{"formula": "ScInO3 (scandium indium oxide)", "sg": "Pna21, no. 33", "xc": "hybrid DFT (HSE06)", "calculated E_g [eV]": 4.26}
{"formula": "NiPt2Cu2Ga", "sg": "P2/m", "xc": "MACE-MPA-0 (machine-learned potential)", "volume [Å³ per atom]": 13.4}
{"formula": "intermetallic ZrGaAl2", "sg": "I4/mmm, no. 139", "xc": "DFT (PBEsol)", "bulk resistivity × MFP, directional mean [10⁻¹⁶ Ω m²]": 15.63, "basal-plane resistivity scaling figure of merit (ρ_0λ) [10⁻¹⁶ Ω m²]": 14.90, "product of resistivity and electron mean free path along the c direction [10⁻¹⁶ Ω m²]": 17.34, "Poisson's ratio (Voigt–Reuss–Hill average)": 0.197, "longitudinal wave velocity of the polycrystalline aggregate [km s⁻¹]": 6.545, "S-wave velocity of the polycrystalline material [km s⁻¹]": 4.021}
{"formula": "CrB (chromium boride)", "sg": "Cmcm, no. 63", "case": "+2.25% shear strain between [001] and [010]", "xc": "DFT (r2SCAN)", "frequency of the lowest Γ-point optical mode (negative values denote imaginary frequencies) [cm^-1]": 287.1}
{"formula": "Ba2HfS2Se2", "sg": "I4/mmm, no. 139", "case": "+2.4% biaxial strain in the (001) plane, other dimensions held", "xc": "SG4", "calculated minimum direct band gap [eV]": 0.602}
{"formula": "InAl2NP2", "sg": "P3m1, no. 156", "xc": "PET-OMat-S (machine-learned potential)", "shear modulus (VRH average) [GPa]": 46.48, "Young's modulus E in the Hill approximation [GPa]": 118.6, "elastic modulus C11 [GPa]": 162.5, "elastic modulus C12 [GPa]": 55.27, "elastic modulus C13 [GPa]": 43.88, "elastic modulus C33 [GPa]": 184.9}
{"formula": "intermetallic NiAg", "sg": "R-3m, no. 166", "xc": "PBEsol+DMFT", "maximum long-time d-shell magnetic moment in the paramagnetic phase [μ_B]": 0.414, "largest instantaneous d-shell magnetic moment [μ_B]": 1.032, "quasiparticle mass enhancement factor m*/m_b": 2.926}
{"formula": "CaHfPt2Sn", "sg": "I-4m2", "xc": "r2SCAN+SOC", "volume [Å³ per atom]": 21.8}
{"formula": "PdSi (palladium silicide)", "sg": "P4/nmm, no. 129", "xc": "DFT (LDA)", "frequency of the lowest Γ-point optical mode (negative values denote imaginary frequencies) [cm^-1]": 138.2}
{"formula": "SnHgS2", "sg": "R-3m", "xc": "MACE-MPA-0 (machine-learned potential)", "shear modulus (VRH average) [GPa]": 9.86, "Young's modulus E in the Hill approximation [GPa]": 25.15, "elastic modulus C11 [GPa]": 71.91, "elastic modulus C12 [GPa]": 23.92, "elastic modulus C13 [GPa]": 4.63, "elastic modulus C33 [GPa]": 14.00}
{"formula": "InGeSb", "sg": "P63mc", "xc": "DFT (LDA)", "remark": "doubtful: it includes the strain energy of another functional's geometry", "E_form [eV per atom]": 0.09}
{"formula": "intermetallic LuScTi4Co6", "sg": "I4/mmm, no. 139", "xc": "DFT (r2SCAN)", "length of lattice vector a [angstrom]": 4.304, "lattice parameter c [angstrom]": 18.61, "mass per unit volume [g/cm3]": 7.370, "average distance from each atom to its closest neighbor [angstrom]": 2.594}
{"formula": "intermetallic CaLa2Mg", "sg": "P4mm, no. 99", "case": "on the lattice of CaLa2Zn", "xc": "hybrid DFT (HSE06)", "calculated E_g [eV]": 0.00}
{"formula": "MgAgGaS3 (magnesium silver gallium sulfide)", "sg": "Cm, no. 8", "xc": "PET-OMat-S (machine-learned potential)", "maximum zone-centre vibrational frequency of the computational cell [cm^-1]": 372.8}
{"formula": "intermetallic Y2RuNiZn", "sg": "Imm2, no. 44", "case": "+1% biaxial strain in the (001) plane", "xc": "DFT (r2SCAN)", "frequency of the lowest Γ-point optical mode (negative values denote imaginary frequencies) [cm^-1]": 85.95}
{"formula": "BaLaAgS3 (barium lanthanum silver sulfide)", "sg": "Cmcm, no. 63", "case": "+3% uniaxial strain along [001], other dimensions held", "xc": "DFT (PBEsol)", "remark": "without LO-TO splitting", "ω_max(Γ) [cm^-1]": 262}
{"formula": "BeMg4SSe4", "sg": "R3m", "xc": "PET-OMat-S (machine-learned potential)", "volume [Å³ per atom]": 24.2}
{"formula": "tetragonal Pt2Si", "xc": "HSEsol", "calculated E_g [eV]": 0.00}
{"formula": "intermetallic Pt3Mg", "sg": "Pm-3m, no. 221", "xc": "hybrid DFT (HSE06)", "calculated E_g [eV]": 0.00}
{"formula": "Zr3TaSi4Te4", "sg": "I4mm, no. 107", "xc": "r2SCAN+D3(BJ)", "mass per unit volume [g/cm3]": 6.785, "average distance from each atom to its closest neighbor [angstrom]": 2.735, "length of lattice vector a [angstrom]": 5.130, "lattice parameter c [angstrom]": 20.03, "mean bond length at the Ta site for 8-fold coordination [angstrom]": 2.803, "mean bond length at the Zr site for 8-fold coordination [angstrom]": 2.847}
{"formula": "GeSc2Te4", "sg": "R3m, no. 160", "xc": "r2SCAN+rVV10", "volume [Å³ per atom]": 29.6}
{"formula": "CaB2ZrO6", "sg": "R-3c, no. 167", "xc": "HISS+SOC", "effective mass of electrons [m₀]": 1.81}
{"formula": "FeAlO4 (iron aluminum oxide)", "sg": "P21/c, no. 14", "case": "on the lattice of RuAlO4", "xc": "PBEsol+SOC", "calculated E_g [eV]": 0.00}
{"formula": "3C-AlN", "case": "+1.5% uniaxial strain along [111]", "xc": "QSGW", "calculated minimum direct band gap [eV]": 6.650, "measured": "AlN (F-43m): smallest direct gap 5.93 eV (film, spectroscopic ellipsometry)"}
{"formula": "intermetallic NbMo7", "sg": "Im-3m, no. 229", "xc": "DFT (PBEsol)", "K_0 [GPa]": 268}
{"formula": "BaRaPb2F8 (barium radium lead fluoride)", "sg": "P4/mmm, no. 123", "xc": "PBE0-1/3+SOC", "volume [Å³ per atom]": 19.0}
{"formula": "BaCaN4", "sg": "C2", "xc": "DFT (PBEsol)", "volume [Å³ per atom]": 15.0}
{"formula": "ThTeF2", "sg": "Pmmn, no. 59", "case": "-1.6% uniaxial strain along [001]", "xc": "hybrid DFT (HSE06)", "maximum distance from Te to its first-shell neighbors [angstrom]": 3.725, "⟨ε_⊥⟩ [%]": 0.529}
{"formula": "GdRhH6 (gadolinium rhodium hydride)", "sg": "R-3m, no. 166", "xc": "DFT (PBEsol)", "θ_D^el [K]": 444.6}
{"formula": "intermetallic MgY2Ag", "sg": "P4/mmm, no. 123", "xc": "DFT (LDA)", "volume [Å³ per atom]": 23.5}
{"formula": "Y2ScInN4", "sg": "Cmmm", "case": "-3% uniaxial strain along [010]", "xc": "hybrid DFT (HSE06)", "calculated E_g [eV]": 1.79}
{"formula": "ZrTiBSe", "sg": "R3m, no. 160", "xc": "PET-OMat-S (machine-learned potential)", "shear modulus (VRH average) [GPa]": 85.53, "Young's modulus E in the Hill approximation [GPa]": 210.5, "elastic modulus C11 [GPa]": 221.3, "elastic modulus C12 [GPa]": 64.33, "elastic modulus C13 [GPa]": 94.74, "elastic modulus C33 [GPa]": 226.2}